* Ta2AuAl(100) surface (space group No. 139), 9.7 Å slab: DFT (LDA) density of states within about 0.2 eV of the Fermi level 0.729 states/eV per atom
* Ca2AlF8 (space group C2/m), (100) surface, 8.8 Å film: r2SCAN+D3(BJ)-ATM computed band gap 0.00 eV
* Ag2Cu3F8(110) surface (space group No. 12), 5.1 Å slab: hybrid DFT (HSE06) largest spin moment on one atom 0.824 μB
* Mg4Hf4Sb3As (space group Amm2): PET-OMat-S (machine-learned potential) formation energy -0.42 eV/atom
* Ca2HfIr3(10-10) surface (space group No. 194), 14.7 Å slab: DFT-PBEsol work function 3.29 eV
* Ti3Pd5 (space group No. 123), Nb on the Pd site (Nb_Pd) (next to 9 Pd and 5 Ti), on 1 of 20 sublattice sites: r2SCAN+SOC density of states within about 0.4 eV of the Fermi level 0.783 states/eV per atom
* iron(III) fluoride (FeF3) (space group No. 141), Co on the Fe site (Co_Fe), on 1 of 8 sublattice sites: hybrid DFT (HSE06) substitution energy 1.64 eV
* Rb2ZrCl4Br2(101) surface (space group No. 87), 11.9 Å slab: HSE12 computed band gap 4.98 eV; vs experiment: bulk Rb2ZrCl4Br2 (alloy, Fm-3m): optical gap = 3.78 eV (optical band gap)